DFT results

With PBEsol, we obtain for ordered TlGaSe₀.₅Te₁.₅ (space group Fmm2, No. 42) ((100)-plane biaxial strain: +2%) a unit-cell parameter a of 6.599 Å, a lattice parameter b of 11.84 Å, a lattice constant c of 11.99 Å, a theoretical density of 7.158 g/cm³, an avg. NN distance r_NN of 2.741 Å and a shortest Se–X distance (X in the first shell) of 2.454 Å.

Calculations on ordered Ta₀.₅Nb₀.₅Se₄ (space group P422, No. 89) with PBE yield a unit-cell parameter a of 5.988 Å, a lattice constant c of 6.471 Å, a theoretical density of 6.482 g/cm³, an avg. NN distance r_NN of 2.598 Å, a shortest Ta–X distance (X in the first shell) of 2.689 Å and a longest center-to-vertex distance in the Ta coordination polyhedron of 2.689 Å.

With PBE+D3(BJ), we obtain for NbVS3Te (space group P3m1) a unit-cell parameter a of 3.321 Å, a lattice constant c of 12.12 Å, a theoretical density of 5.274 g/cm³ and an avg. NN distance r_NN of 2.458 Å.

With PBEsol, we obtain for Cu₂Li₂NCl (space group Immm, No. 71) a unit-cell parameter a of 3.985 Å, a lattice parameter b of 8.356 Å, a lattice constant c of 11.42 Å, a theoretical density of 3.325 g/cm³, an avg. NN distance r_NN of 1.933 Å and a shortest Li–X distance (X in the first shell) of 1.992 Å.

Calculations on NbZrHf₂O₈ (space group Pmm2, No. 25) ((001)-plane biaxial strain: +1%) with PBEsol yield a unit-cell parameter a of 3.591 Å, a lattice parameter b of 3.591 Å, a lattice constant c of 10.15 Å, a theoretical density of 8.489 g/cm³, an avg. NN distance r_NN of 2.067 Å and a shortest O–X distance (X in the first shell) of 2.048 Å.

With PBE, we obtain for orthorhombic tridymite (SiO2) (space group C2221) (+2% uniaxial strain along [010]) a unit-cell parameter a of 5.040 Å, a lattice parameter b of 9.102 Å, a lattice constant c of 8.319 Å, a theoretical density of 2.091 g/cm³, an avg. NN distance r_NN of 1.621 Å and a shortest Si–X distance (X in the first shell) of 1.616 Å. When SiO2 (C2221) is measured, a = 5.034, b = 8.755, c = 8.212 Å (diffraction, on the paper's own axes). When unstrained SiO2 (α-tridymite, C2221) is measured, the density is 2.26 g/cm³ (natural mineral).

With PBE, we obtain for Al₂GaAs₂P (space group Cm, No. 8) (+3.6% axial strain in the [100] direction) a unit-cell parameter a of 13.74 Å, a lattice parameter b of 3.987 Å, a lattice constant c of 5.629 Å, a theoretical density of 3.644 g/cm³, an avg. NN distance r_NN of 2.437 Å and a shortest As–X distance (X in the first shell) of 2.473 Å.

With PBE, we obtain for SnBaO₂ (space group R3m, No. 160) a unit-cell parameter a of 4.206 Å, a lattice constant c of 16.96 Å, a theoretical density of 5.520 g/cm³ and an avg. NN distance r_NN of 2.269 Å.